C₉H₆AuClN₃PS₃ (space group P-1) (P = 2 GPa) was studied in HSE06+D3, where its cell length a equals 7.852 Å, its b-axis length equals 8.239 Å, its length of lattice vector c equals 10.07 Å, its mass density equals 2.811 g/cc, its avg. NN distance r_NN equals 1.340 Å and its distance from carbon to the closest atom in its first coordination shell equals 1.076 Å. In the lab, C9H6AuClN3PS3 (P-1) shows a = 8.07, b = 8.608, c = 10.518 Å (single crystal, 100 K, single-crystal X-ray diffraction, on the paper's own axes).
Within DFT-HSE06, Nb₂Ru₃Sn₂ (space group R3m) is found to have a cell length a of 4.415 Å, a length of lattice vector c of 21.42 Å, a mass density of 10.01 g/cc, an avg. NN distance r_NN of 2.658 Å, a distance from niobium to the closest atom in its first coordination shell of 2.648 Å and a longest Nb bond length in the first coordination shell of 3.067 Å.
MoMnFeAl (space group F-43m) was studied in DFT-PBEsol, where its cell length a equals 5.792 Å, its mass density equals 7.990 g/cc and its avg. NN distance r_NN equals 2.508 Å.
Within DFT-r2SCAN, TiMo₃N₄ (space group P2/m) (+3% equibiaxial strain in (001)) is found to have a cell length a of 5.081 Å, a b-axis length of 2.944 Å, a length of lattice vector c of 5.536 Å, a mass density of 7.855 g/cc, an avg. NN distance r_NN of 2.174 Å and a distance from titanium to the closest atom in its first coordination shell of 2.157 Å.
Cr₄SbP₇ (space group P1) (P = 5 GPa) was studied in DFT-r2SCAN, where its cell length a equals 4.424 Å, its b-axis length equals 6.116 Å, its length of lattice vector c equals 6.424 Å, its mass density equals 5.755 g/cc, its avg. NN distance r_NN equals 2.314 Å and its distance from antimony to the closest atom in its first coordination shell equals 2.349 Å.
Within HSE06+D3, TaNO₂F₆ (space group C2/m) (P = 1 GPa) (remark: doubtful: two programs disagree under rev-vdW-DF2) is found to have a cell length a of 8.912 Å.
In2Si2O7 (space group C2/m) (-4.5% biaxial strain in the (010) plane) was studied in DFT-HSE06, where its cell length a equals 6.339 Å, its b-axis length equals 9.097 Å, its length of lattice vector c equals 4.505 Å, its mass density equals 5.217 g/cc, its avg. NN distance r_NN equals 1.704 Å and its distance from silicon to the closest atom in its first coordination shell equals 1.588 Å. Experimentally, In2Si2O7 (C2/m) has a = 6.626, b = 8.604, c = 4.707 Å (single crystal, 300 K, single-crystal X-ray diffraction, on the paper's own axes). Experimentally, unstrained In2Si2O7 (C2/m) has a density of 5112 kg/m³.
Within r2SCAN+D3(BJ), C₁₁H₇AuIN (space group P-1) (P = 2 GPa) is found to have a cell length a of 4.402 Å, a b-axis length of 9.389 Å, a length of lattice vector c of 11.85 Å, a mass density of 3.357 g/cc, an avg. NN distance r_NN of 1.244 Å and a distance from hydrogen to the closest atom in its first coordination shell of 1.079 Å. As measured, C11H7AuIN (P-1) has a = 4.74, b = 9.804, c = 12.383 Å (single crystal, 296 K, single-crystal X-ray diffraction, on the paper's own axes).
Ge₅Si₄C (space group Imm2) (+3% equibiaxial strain in (001)) was studied in DFT-r2SCAN, where its cell length a equals 3.871 Å, its b-axis length equals 3.916 Å, its length of lattice vector c equals 26.26 Å, its mass density equals 4.067 g/cc, its avg. NN distance r_NN equals 2.319 Å and its distance from germanium to the closest atom in its first coordination shell equals 2.233 Å.
Within rVV10, PdTe₂Br₆ (space group P-1) (P = 2 GPa) is found to have a cell length a of 5.305 Å, a b-axis length of 6.200 Å, a length of lattice vector c of 8.716 Å, a mass density of 5.169 g/cc, an avg. NN distance r_NN of 2.533 Å and a distance from tellurium to the closest atom in its first coordination shell of 2.538 Å.
Within DFT-r2SCAN, Ga₈As₇Sb (space group I-42m) is found to have a cell length a of 5.730 Å, a length of lattice vector c of 22.89 Å, a mass density of 5.319 g/cc and an avg. NN distance r_NN of 2.468 Å.
Within r2SCAN+rVV10, Sn2Ge2SeTe3 (space group Pm) (-1.6% uniaxial strain along [010]) is found to have a cell length a of 4.764 Å, a b-axis length of 4.127 Å, a length of lattice vector c of 11.84 Å, a mass density of 6.025 g/cc, an avg. NN distance r_NN of 2.719 Å and a distance from germanium to the closest atom in its first coordination shell of 2.517 Å.
Within r2SCAN+D3(BJ), C₁₈H₄Cl₄As₄S₄ (space group P-1) (P = 0.5 GPa) is found to have a cell length a of 7.017 Å, a b-axis length of 8.421 Å, a length of lattice vector c of 9.871 Å, a mass density of 2.519 g/cc, an avg. NN distance r_NN of 1.454 Å and a distance from hydrogen to the closest atom in its first coordination shell of 1.081 Å.
C₄H₉PO₄Se (space group Pc) was studied in HSE06+D3, where its cell length a equals 7.363 Å, its b-axis length equals 5.190 Å, its length of lattice vector c equals 13.49 Å, its mass density equals 1.785 g/cc, its avg. NN distance r_NN equals 1.252 Å and its interaxial angle β in the conventional cell equals 123.5 °.
Within DFT-PBEsol, Cu2GeSe3 (space group Fdd2) is found to have a cell length a of 7.843 Å, a b-axis length of 23.54 Å, a length of lattice vector c of 11.07 Å, a mass density of 5.678 g/cc, an avg. NN distance r_NN of 2.379 Å and a distance from selenium to the closest atom in its first coordination shell of 2.367 Å. When Cu2GeSe3 (tetragonal) is measured, the density is 5.57 g/cm³ (300 K).
Ti4InN2S (space group P-6m2) (-1.2% biaxial strain in the (11-20) plane) was studied in DFT-r2SCAN, where its cell length a equals 3.111 Å, its length of lattice vector c equals 12.33 Å, its mass density equals 5.832 g/cc, its avg. NN distance r_NN equals 2.236 Å, its distance from titanium to the closest atom in its first coordination shell equals 2.062 Å and its longest Ti bond length in the first coordination shell equals 2.131 Å.